{"compound": "InSbSe2Te", "system": "sheet", "method": "DFT-PBEsol", "formation energy [eV per atom]": -0.24}
{"compound": "TaNbO5", "space_group": "P21/m", "system": "at 16 GPa", "method": "DFT-PBE", "hole mass (harmonic mean over directions) [m_e]": 1.910}
{"compound": "CsAu3Se2", "space_group": "P-3m1, no. 164", "method": "DFT-PBE", "density [g/cm³]": 7.048, "mean distance to the nearest neighbour [Å]": 2.711, "lattice constant a [Å]": 6.483, "lattice constant c [Å]": 5.708, "mean distance from the Cs site to its 18 nearest neighbours [Å]": 4.195, "expt.": "a = 6.281, c = 5.205 Å (diffraction)"}
{"compound": "CsRb2Mn2F9", "space_group": "P6_3/mmc, no. 194", "method": "DFT (r2SCAN)", "largest spin moment on one atom [μB]": 3.770}
{"compound": "LaNiSi", "space_group": "I4_1md, no. 109", "system": "biaxially strained by -1% in the (001) plane", "method": "MACE-MPA-0 (machine-learned potential)", "energy relative to the unstrained cell [meV/atom]": 1.224, "mean in-plane stress, positive in tension [GPa]": -0.953}
{"compound": "TiSi", "space_group": "Cmmm, no. 65", "system": "external pressure of 2.5 GPa", "method": "PET-OMat-S (machine-learned potential)", "remark": "without LO-TO splitting", "highest zone-center phonon [cm⁻¹]": 377}
{"compound": "L10 FeNi", "space_group": "P4/mmm", "system": "-1% biaxial strain in the (001) plane", "method": "DFT-PBEsol", "strain normal to the (001) plane [%]": 0.993}
{"compound": "CuAu-ordered Al0.5Ga0.5As", "method": "GFN1-xTB (tight binding)", "volume [Å³ per atom]": 22.8}
{"compound": "CuSnO2", "space_group": "P4mm", "system": "at 2 GPa", "method": "PBE+D3(BJ)", "lattice constant a [Å]": 3.849, "lattice constant c [Å]": 3.834, "density [g/cm³]": 6.264, "mean distance to the nearest neighbour [Å]": 2.029, "mean distance from the Cu site to its 4 nearest neighbours [Å]": 1.953}
{"compound": "TiSiO4", "space_group": "F-43m", "system": "started as F-43m", "method": "rigid-ion Morse (force field)", "remark": "without LO-TO splitting", "highest zone-center phonon [cm⁻¹]": 1057}
{"compound": "Ti2W2VN5", "space_group": "I4mm", "method": "RPBE", "volume [Å³ per atom]": 9.9}
{"compound": "orthorhombic NbPO5", "space_group": "Pnma", "system": "-1% uniaxial strain along [100]", "method": "PET-OMat-S+D3(BJ) (machine-learned potential)", "volume [Å³ per atom]": 15.0, "expt.": "unstrained NbPO5 (Pnma): volume = 14.25 Å³/atom (diffraction)"}
{"compound": "ordered Ga2Sb0.5P1.5As", "space_group": "Cm, no. 8", "system": "+2% biaxial strain in (001), no Poisson relaxation", "method": "PBEsol+D3(BJ)", "calculated smallest direct gap [eV]": 0.574}
{"compound": "Sb2Se3", "space_group": "Pnma, no. 62", "system": "+1.5% strain applied along the [010] axis", "method": "GLLB-SC", "calculated smallest direct gap [eV]": 1.474, "expt.": "unstrained Sb2Se3 (orthorhombic, Pnma): smallest direct gap = 1.17 eV (298 K)"}
{"compound": "ZnCr2O4", "space_group": "Fd-3m, no. 227", "method": "r²SCANh", "remark": "not the ground state", "magnetic moment [μB per atom]": 0.86}
{"compound": "NiBr2", "system": "isolated sheet", "method": "PW91+U", "lowest optical phonon at the zone centre (negative if imaginary) [cm⁻¹]": 91.75}
{"compound": "ZnSnPAs", "space_group": "Pmm2, no. 25", "method": "revPBE+D3(BJ)", "calculated smallest direct gap [eV]": 0.198}
{"compound": "IrSn2", "space_group": "Fm-3m, no. 225", "system": "external pressure of 1 GPa", "method": "DFT-PBEsol", "lowest optical phonon at the zone centre (negative if imaginary) [cm⁻¹]": 148.8}
{"compound": "CuO", "space_group": "P42/mmc", "system": "-0.75% biaxial strain in the (001) plane", "method": "DFT (LDA)", "volume [Å³ per atom]": 10.2, "expt.": "unstrained CuO (C2/c): volume = 10.13 Å³/atom (diffraction)"}
{"compound": "ordered Mg0.25Zn0.75S", "space_group": "Pmm2, no. 25", "system": "+3% biaxial strain in (001), no Poisson relaxation", "method": "HSE06@PBE", "calculated band gap [eV]": 3.03, "expt.": "Mg0.25Zn0.75S (alloy, P63mc): band gap = 3.95 eV (film, 300 K, optical transmission)"}
{"compound": "WTa2", "space_group": "P-3m1, no. 164", "method": "DFT-PBE", "lowest optical phonon at the zone centre (negative if imaginary) [cm⁻¹]": 115.8}
{"compound": "Sb2GaPAs2", "space_group": "Imm2, no. 44", "method": "DFT-PBEsol", "density [g/cm³]": 5.127, "mean distance to the nearest neighbour [Å]": 2.553, "lattice constant a [Å]": 3.897, "lattice constant b [Å]": 3.930, "lattice constant c [Å]": 20.89, "mean distance from the Sb site to its 4 nearest neighbours [Å]": 2.740}
{"compound": "Ga2TeS", "space_group": "P-6m2", "system": "-1.5% biaxial strain in the (0001) plane", "method": "PBE+D3(BJ)", "volume [Å³ per atom]": 25.1}
{"compound": "Cs2GeF6", "space_group": "Fm-3m, no. 225", "system": "in the Cs2SiF6 lattice", "method": "HSE06@PBE", "calculated band gap [eV]": 8.82}
{"compound": "Al6Se7", "space_group": "P21/m", "method": "DFT-PBEsol", "volume [Å³ per atom]": 20.6}
{"compound": "TaNbSe5", "space_group": "Pm, no. 6", "method": "DFT-PBEsol", "density of states within about 0.2 eV of the Fermi level [states/eV per atom]": 0.615}
{"compound": "ZrSSe", "system": "isolated sheet, strained +1% along both in-plane axes", "method": "SevenNet-l3i5+D3(BJ) (machine-learned potential)", "energy relative to the unstrained cell [meV/atom]": 1.950, "mean in-plane stress, positive in tension [N/m]": 0.773}
{"compound": "CdZn2S3", "space_group": "P3m1, no. 156", "method": "DFT-PBE", "volume [Å³ per atom]": 22.0}
{"compound": "SnCdGe2P4", "space_group": "Cm, no. 8", "method": "PET-OMat-S (machine-learned potential)", "shear modulus (Hill average) [GPa]": 17.73, "Young's modulus (Hill average) [GPa]": 45.93}
{"compound": "K6NiBi3Sb2", "space_group": "Pmmn, no. 59", "method": "DFT-PBE", "magnetic moment [μB per atom]": 0.00}
{"compound": "ordered Mg0.5Zn0.5H2O2", "space_group": "P2/m, no. 10", "method": "MACE-MPA-0+D3(BJ) (machine-learned potential)", "volume [Å³ per atom]": 8.1}
{"compound": "Sn3N4", "space_group": "I-43d, no. 220", "method": "DFT-PBE", "remark": "doubtful: the gap is so narrow that the bands may be inverted", "hole mass (harmonic mean over directions) [m_e]": 2.087}